compound, space group, system, measured, method, remark, result
Pb2FeTaO6, P4/mmm, -, -, DFT (PBE), -, V/N 13.1 Å3/atom
magnesium germanium nitride (MgGeN2), P3m1, +1% (0001) biaxial strain, "MgGeN2 (Pna21): band gap = 4.28 eV (film, optical transmittance)", GW (G0W0 from PBE), -, computed energy gap 1.12 eV
Sn2Pb2S3Te, -, sheet, -, DFT-LDA, doubtful: it includes the strain energy of another functional's geometry, formation enthalpy -0.40 eV/atom
ordered In0.25Al0.75Sb, R3m, -, -, HSEsol, -, computed smallest direct gap 1.524 eV